DFT results

We ran r²SCAN+D3(BJ)-ATM on Na2HgSiS3Te (No. 8) and found that its ΔH_f is -0.84 eV/atom.
We ran HSE06 on SrMg4Sc (No. 216) (+2.4% uniaxial strain along [110], other dimensions held) (remark: without LO-TO splitting) and found that its ω_max(Γ) is 308 cm^-1.
We ran PET-OMat-S (machine-learned potential) on CuAgCdSiTe4 (No. 82) and found that its ΔH_f is -0.18 eV/atom.
We ran r²SCAN on ScPt2In (P63/mmc) and found that its room-temperature resistivity is 23.9 μΩ cm.
When Mn4Al3Si (No. 123) (+2.25% biaxial strain in the (001) plane, other dimensions held) is calculated with SCAN+rVV10, the electronic density of states near the Fermi level (within about 0.2 eV) is 0.662 states/eV per atom, the spin polarization near E_F is -59.26 % and the largest on-site spin moment is 3.126 μ_B.
We ran B3LYP on BaInO6I (No. 149) and found that its computed bandgap energy is 4.17 eV.
When ordered CuIn0.5Al0.5S2 (No. 121) (-4.5% uniaxial strain along [001], other dimensions held) is calculated with r²SCAN (remark: without LO-TO splitting), the ω_max(Γ) is 476 cm^-1.
We ran LDA on Rh (No. 194) and found that its mean atomic volume is 13.3 A^3/atom. When Rh (Fm-3m) is measured, the volume is 13.75 Å³/atom (diffraction).